C13, by material and method

### wurtzite ZnS
| source | value | notes |
|---|---|---|
| measured | 50.9 GPa | - |
| measured | 45 GPa | single crystal, ultrasonic |
| optB88-vdW | 39.9 GPa | calculated |
| OFR2 | 49.3 GPa | calculated |
| PBE | 38.65 GPa | calculated |
| PBEsol+D3 | 53.78 GPa | calculated |
| SevenNet-0 (machine-learned potential) | 42.85 GPa | calculated |
| PBE0 | 44.1 GPa | calculated |
| HSE06 | 43.12 GPa | calculated |
| r2SCAN | 44.84 GPa | calculated |

### rhombohedral Sb
| source | value | notes |
|---|---|---|
| measured | 26.1 GPa | trigonal, single crystal, 298 K, adiabatic |
| measured | 29.2 GPa | single crystal, 295 K |
| PBEsol | 27.66 GPa | calculated |
| SCAN | 36.3 GPa | calculated |
| SevenNet-l3i5 (machine-learned potential) | 29.29 GPa | calculated |
| PBE | 19.83 GPa | calculated |
| LDA | 26.72 GPa | calculated |
| PET-OMAD-S (machine-learned potential) | 23.49 GPa | calculated |
| PBE0 | 21.3 GPa | calculated |
| r2SCAN | 19.3 GPa | calculated |

### hexagonal close-packed Lu
| source | value | notes |
|---|---|---|
| measured | 28 GPa | single crystal |
| measured | 27.8 GPa | hcp, single crystal, 198 K |
| measured | 28.1 GPa | hcp, single crystal, 147.4 K |
| LDA | 29 GPa | calculated |
| rVV10 | 24.5 GPa | calculated |
| PBE | 21.5 GPa | calculated |
| PBE0 | 11.3 GPa | calculated |
| r2SCAN | 17 GPa | calculated |
| PBEsol | 23.49 GPa | calculated |
| vdW-DF3-opt2 | 24.5 GPa | calculated |
| HSE06 | 13.7 GPa | calculated |

### matlockite-type BaBrF (P4/nmm)
| source | value | notes |
|---|---|---|
| measured | 34.3 GPa | sound velocities |
| r2SCAN+rVV10 | 35.9 GPa | calculated |
| PET-OMAD-S (machine-learned potential) | 31.85 GPa | calculated |
| PBEsol | 34.68 GPa | calculated |

### tetragonal KN3 (I4/mcm)
| source | value | notes |
|---|---|---|
| measured | 11.7 GPa | ultrasonic |
| HSE06 | 9.61 GPa | calculated |
| PET-OMat-S (machine-learned potential) | 7.67 GPa | calculated |
| LDA | 21.79 GPa | calculated |
| r2SCAN | 12.9 GPa | calculated |
| PBEsol | 11.55 GPa | calculated |

### C40 TaSi2 (P6422)
| source | value | notes |
|---|---|---|
| measured | 90.1 GPa | resonant ultrasound spectroscopy |
| PET-OMAD-S (machine-learned potential) | 102.8 GPa | calculated |
| HSEsol | 94.43 GPa | calculated |
| r2SCAN | 92.18 GPa | calculated |
| HSE06 | 91.87 GPa | calculated |
| PBEsol | 91.76 GPa | calculated |
| PBE | 86.84 GPa | calculated |
| PET-OMat-S (machine-learned potential) | 102.8 GPa | calculated |

### tetragonal TlInSe2 (I4/mcm)
| source | value | notes |
|---|---|---|
| measured | 8.93 GPa | single crystal, ultrasonic pulse-echo overlap |
| LDA | 22.1 GPa | calculated |
| PBEsol | 17.51 GPa | calculated |
| rev-vdW-DF2 | 16.1 GPa | calculated |
| rVV10 | 17.6 GPa | calculated |
| r2SCAN+rVV10 | 18.2 GPa | calculated |
| r2SCAN | 14.94 GPa | calculated |
| PBE | 11.3 GPa | calculated |
| HSE06 | 11.9 GPa | calculated |

### stishovite (SiO2) (P42/mnm)
| source | value | notes |
|---|---|---|
| measured | 203 GPa | stishovite (rutile structure), 298 K |
| measured | 192 GPa | single crystal, Brillouin scattering |
| MACE-MPA-0 (machine-learned potential) | 193.1 GPa | calculated |
| PBE | 176.3 GPa | calculated |
| PET-OMat-S (machine-learned potential) | 178.7 GPa | calculated |
| r2SCAN | 195.6 GPa | calculated |
| rigid-ion Morse (force field) | 247.6 GPa | calculated |
| PBEsol | 184.7 GPa | calculated |
| LDA | 192.3 GPa | calculated |
| CHGNet 0.3.0 (machine-learned potential) | 131.8 GPa | calculated |